First-principles data

We ran optPBE-vdW on Pb$_\text{Al}$ (site 6 of 6) in trigonal Ga$_2$Al$_6$N$_7$P (P3m1, #156) (sublattice concentration 1/18) (remark: doubtful: it includes the strain energy of another functional's geometry) and found that its energy of substitution is 5.05 eV.
When a neutral N vacancy (site 7 of 8) in In3GaAl4N8 (P3m1) (48-atom cell, from the pure elements) is calculated with r2SCAN+D4, the formation energy E$_f$ is 2.04 eV.
We ran r2SCAN+rVV10 on S$_\text{As}$ in hexagonal Cs$_3$As (P6$_3$cm, #185) (sublattice concentration 1/6) and found that its energy of substitution is -1.50 eV.
We ran DFT-PBEsol on tetragonal MgMnGe (P4/nmm, #129) and found that its a-axis lattice constant is 3.829 angstrom, its c lattice constant is 6.451 angstrom, its volumetric mass density is 5.332 g/cm³, its mean distance to the closest neighbouring atom is 2.558 angstrom and its shortest interatomic distance is 2.448 angstrom. Measurements on it find a = 3.963, c = 6.55 Å (diffraction).
We ran DFT (LDA) on the tetragonal K$_5$AuI$_4$(001) surface (I4/mmm, #139) (17.3-Å-thick slab) and found that its ionization energy is 5.32 eV.
We ran TASK on hexagonal ordered Ba$_{0.5}$Ca$_{0.5}$As (P-6m2, #187) and found that its hole effective mass (harmonic mean over directions) is 0.788 m_e.
We ran DFT (r2SCAN) on the tetragonal KLi$_2$SbSe$_4$(100) surface (I-42m, #121) (10.5-Å-thick slab) and found that its ionization energy is 6.09 eV.
When Au$_\text{Rh}$ in tetragonal TiTaNbRh (P4mm, #99) (25% Au-doped) is calculated with r2SCAN+rVV10, the mean density of states in a window of roughly ±0.4 eV centred on E$_F$ is 0.790 states/eV per atom.
When SrPd2GaSi (P4/nmm) is calculated with DFT (LDA), the calculated band-gap energy is 0.00 eV.
We ran WC on LiAlS2 (I-42d) and found that its bulk elastic modulus is 47 GPa.
We ran hybrid DFT (HSE06) on Sr2H3B5O11 (C2) and found that its a-axis lattice constant is 10.25 angstrom, its b-axis lattice constant is 8.012 angstrom and its c lattice constant is 6.396 angstrom.
We ran hybrid DFT (HSE06) on neutral V$_\text{S}$ (next to 3 Mg and 1 Zn) in monoclinic ordered Mg$_{0.4}$Hg$_{0.2}$Zn$_{0.4}$S (Cm, #8) (30-site supercell, all Δμ = 0 relative to the elemental phases) (remark: doubtful: it includes the strain energy of another functional's geometry) and found that its formation energy E$_f$ is 4.07 eV.
When hexagonal ordered Sn$_{0.5}$Si$_{0.5}$O$_2$ (P6$_3$, #173) is calculated with r2SCAN-L, the m$_e$* is 0.60 m_e.
We ran MS-PBEl on orthorhombic ordered Hf$_{0.5}$Zr$_{0.5}$Si (Pmc2$_1$, #26) and found that its mean density of states in a window of roughly ±0.4 eV centred on E$_F$ is 0.280 states/eV per atom.
We ran HISS on the orthorhombic CoPS(100) surface (Pmn2$_1$, #31) (13.4-Å-thick slab) and found that its ionization energy is 5.48 eV.
When Ni$_\text{Pd}$ (12-fold site) in monoclinic La$_3$Pd$_5$Si (C2/m, #12) (sublattice concentration 1/20) is calculated with DFT-PBEsol, the energy of substitution is 0.91 eV.